Simulation summary

Q: What does DFT (PBEsol) give for monoclinic Cd2Cu2Ba2O5 (#12)?
A: The hole mass (harmonic mean over directions) is 3.069 m_e, the shear modulus (Hill average) is 29.71 GPa, the Young's modulus (Hill average) is 80.05 GPa, the Poisson's ratio (Hill average) is 0.347 and the longitudinal speed of sound in a polycrystal is 4.209 km/s.

Q: What does Stillinger-Weber (force field) give for trigonal Zn2Hg4S3Te3 (#156)?
A: The lowest optical phonon at the zone centre (negative if imaginary) is 24.37 cm⁻¹.

Task: estimate the r2SCAN+rVV10 result for trigonal Sn4HfSe7Te3 (#156).
Answer: energy of formation -0.54 eV per atom

Q: What does PBEsol+DMFT give for Ni4In (Imma)?
A: The largest lasting moment of a d shell in the paramagnet is 0.225 μB, the largest instantaneous moment of a d shell is 1.014 μB and the mass enhancement of the quasiparticles is 1.962.

Task: estimate the DFT (PBEsol) result for tetragonal Co4TaSc3 (#123) (-2% biaxial strain in the (001) plane).
Answer: volume 14.2 Å³ per atom

Q: What does TPSSh give for InSH (Pm) (+2% uniaxial strain along [001], other dimensions held)?
A: The calculated band gap is 2.31 eV.

Task: estimate the DFT (PBEsol) result for Co3Ni5Si4 (P3m1).
Answer: density of states within about 0.4 eV of the Fermi level 0.667 states/eV per atom, spin polarisation near the Fermi level -1.21 % and largest spin moment on one atom 0.074 μB

Q: What does r2SCAN meta-GGA give for orthorhombic RuHfGe (#62) (-0.5% biaxial strain in the (100) plane)?
A: The volume is 16.3 Å³ per atom.

Q: What does HSE06 hybrid DFT give for hexagonal La2O3 (P-3m1) (+3% shear strain between [1-100] and [0001])?
A: The mean electron mass is 1.02 electron masses.

Q: What does vdW-DF-cx give for triclinic NaSbV4O12 (#2) (+3% biaxial strain in the (001) plane, other dimensions held)?
A: The mean electron mass is 2.94 electron masses.

Task: estimate the DFT-LDA result for monoclinic InB3N4 (#8) (remark: doubtful: the gap is so narrow that the bands may be inverted).
Answer: hole mass (harmonic mean over directions) 0.327 m_e

Q: What does HSE06 hybrid DFT give for Y2Co6Al3B (P-6m2) (-2% uniaxial strain along [0001])?
A: The calculated band gap is 0.00 eV.

Q: What does rev-vdW-DF2 give for rhombohedral GeI3 (#148) (at 2 GPa)?
A: The volume is 36.4 Å³ per atom.

Q: What does DFT (PBEsol) give for orthorhombic Al3GaMn (#74) (spins ferromagnetic)?
A: The volume is 15.2 Å³ per atom.

Task: estimate the HSE06 hybrid DFT result for SrAg2SnS4 (I222) (-1.6% uniaxial strain along [010]).
Answer: calculated smallest direct gap 2.015 eV

Task: estimate the mTASK result for monoclinic ScSb3Se4Te2 (#8) (-1% uniaxial strain along [010]).
Answer: hole mass (harmonic mean over directions) 0.646 m_e

Task: estimate the r2SCAN meta-GGA result for cubic RuNb7 (#229) (+4.5% uniaxial strain along [001], other dimensions held).
Answer: density of states within about 0.2 eV of the Fermi level 1.107 states/eV per atom, energy relative to the unstrained cell 29.31 meV/atom and uniaxial stress, positive in tension 11.75 GPa

Task: estimate the r2SCAN meta-GGA result for Fe2InSi (P4/mmm) (spins alternating (100) planes).
Answer: volume 13.3 Å³ per atom

Q: What does N12 give for tetragonal CoFe7 (#139)?
A: The energy of formation is 0.00 eV per atom.

Task: estimate the WC result for triclinic ZrCaSiGeO7 (#1).
Answer: calculated band gap 4.62 eV

Q: What does r2SCAN meta-GGA give for rhombohedral GaB4P5 (#160)?
A: The lattice constant a is 3.319 Å, the lattice constant c is 41.39 Å, the density is 3.379 g/cm³, the mean distance to the nearest neighbour is 1.993 Å, the shortest distance from P to its first shell of neighbours is 1.958 Å and the longest distance from P to its first shell of neighbours is 2.019 Å.

Task: estimate the HSE06 hybrid DFT result for In3AlGaPAs4 (C2) (-4.5% biaxial strain in the (100) plane, other dimensions held).
Answer: calculated smallest direct gap 1.648 eV, energy relative to the unstrained cell 59.13 meV/atom and mean in-plane stress, positive in tension -8.576 GPa

Task: estimate the DFT (PBEsol) result for Zr2V3Cr (R-3m).
Answer: volume 15.6 Å³ per atom

Task: estimate the DFT (PBEsol) result for tetragonal InAgSe2 (#84) (remark: doubtful: it relaxed to a cell whose proportions differ from the given one's by over 8%).
Answer: volume 31.9 Å³ per atom
Experiment gives InAgSe2 (I-42d) a volume of 27.27 Å³/atom (diffraction).

Task: estimate the r2SCAN+D3(BJ) result for C2Br3N (P21/c) (at 1.5 GPa).
Answer: density 3.352 g/cm³, mean distance to the nearest neighbour 1.596 Å and mean distance from the Br site to its first shell of neighbours 1.943 Å

Task: estimate the rev-vdW-DF2 result for tetragonal Li2GeBr4 (#139).
Answer: volume 29.3 Å³ per atom

Q: What does SCAN+rVV10 give for orthorhombic Nb6TiGe (#38)?
A: The density of states within about 0.2 eV of the Fermi level is 1.032 states/eV per atom.

Q: What does r2SCAN meta-GGA give for orthorhombic GaZr3N (#63) (-2% uniaxial strain along [001])?
A: The lattice constant a is 3.415 Å, the lattice constant b is 11.48 Å, the lattice constant c is 8.673 Å, the density is 6.979 g/cm³, the mean distance to the nearest neighbour is 2.374 Å and the shortest distance from Ga to its first shell of neighbours is 2.796 Å.

Task: estimate the DFT-LDA result for triclinic Nb3Ta10 (#2) (at 12 GPa).
Answer: density of states within about 0.4 eV of the Fermi level 1.285 states/eV per atom

Task: estimate the PBEsol+SOC result for tetragonal TbKCs2Cl6 (#123) (P4/mmm order with 67% unlike pairs).
Answer: net moment 0.59 μB per atom

Q: What does HSE06 hybrid DFT give for tetragonal IrCoNb2Si2 (#115)?
A: The lattice constant a is 4.042 Å, the lattice constant c is 11.55 Å, the density is 8.674 g/cm³ and the mean distance to the nearest neighbour is 2.464 Å.

Q: What does r2SCAN meta-GGA give for monoclinic SnPbK2GeSe4 (#8)?
A: The lattice constant a is 17.38 Å, the lattice constant b is 4.089 Å, the lattice constant c is 8.575 Å, the density is 4.921 g/cm³, the mean distance to the nearest neighbour is 2.808 Å and the β of the conventional cell is 118.6 °.